As measured, unstrained ZnO (phase not stated) has an electron mass of 0.24 m_e (single crystal, bare mass, magnetic field perpendicular to c, cyclotron resonance). When zinc blende ZnO (-1.2% strain applied along the [110] axis) is calculated with PBE, the mean electron mass is 0.12 electron masses.
When KZnSb (P-6m2) is calculated with PBEsol, the mean electron mass is 0.05 electron masses.
When chalcopyrite LiGaTe2 (I-42d) is calculated with PBEsol (remark: doubtful), the mean electron mass is 0.50 electron masses.
We ran GLLB-SC on Ruddlesden-Popper Ba2SnO4 (I4/mmm) (uniaxial [001] strain of +1.6%, laterally clamped) and found that its mean electron mass is 0.46 electron masses.
We ran PBE+D4 on Au2S (Pn-3m) (under 1 GPa) and found that its mean electron mass is 0.19 electron masses.
We ran SCAN on NaCl-type CaTe and found that its mean electron mass is 0.36 electron masses.
When ScInN2 (P-4m2) is calculated with WC, the mean electron mass is 0.27 electron masses.
In the lab, CdSe (P63mc) shows an electron mass of 0.13 m_e (at Γ). When wurtzite CdSe (P63mc) is calculated with PBE, the mean electron mass is 0.05 electron masses.
We ran GLLB-SC on GaBPSb (P3m1) (+2% isotropic strain within the (0001) plane) and found that its mean electron mass is 0.26 electron masses.
As measured, CdF2 (Fm-3m) has an electron mass of 0.4 m_e. We ran GLLB-SC on fluorite CdF2 and found that its mean electron mass is 0.47 electron masses.
When BN (F-43m) is calculated with PBE+D3(BJ), the mean electron mass is 0.39 electron masses.
When ScInGaN3 (P3m1) is calculated with r2SCAN, the mean electron mass is 0.41 electron masses.
We ran PBEsol on InAlN2 (R-3m) (+1.12% [1-100]/[0001] shear strain) (remark: doubtful) and found that its mean electron mass is 0.33 electron masses.
When α-LiAlO2 (R-3m) (under biaxial strain of +1.6% in the (11-20) plane, other dimensions fixed) is calculated with PBEsol, the mean electron mass is 0.50 electron masses.
When InAl2P2Sb (I-4m2) is calculated with LDA (remark: doubtful), the mean electron mass is 0.37 electron masses.
We ran PBE on CaZn2As2 (P-3m1) and found that its mean electron mass is 0.19 electron masses.
When NaPCO (R3m) is calculated with r2SCAN, the mean electron mass is 1.42 electron masses.
We ran PBEsol on Na4MgZn3As4 (I-42m) and found that its mean electron mass is 0.06 electron masses.
In the lab, GaAs (zinc blende, F-43m) at ambient pressure shows an electron mass of 0.067 m_e (literature value). We ran r2SCAN+rVV10 on zinc-blende GaAs (F-43m) (at 2 GPa) and found that its mean electron mass is 0.06 electron masses.
When FeSeS (P21212) (2/2 SL) is calculated with RPBE, the mean electron mass is 1.49 electron masses.
Experimentally, BP (zincblende, F-43m) at ambient pressure has an electron mass of 0.67 m_e (300 K). When c-BP (under 12 GPa) is calculated with PBEsol, the mean electron mass is 0.30 electron masses.
We ran PBE on TiSiC2 (P-4m2) and found that its mean electron mass is 0.46 electron masses.
We ran LDA on Sc3AlN4 (I4/mmm) (remark: doubtful: the gap is so narrow that the bands may be inverted) and found that its mean electron mass is 0.19 electron masses.
We ran LDA on LiF and found that its mean electron mass is 0.91 electron masses.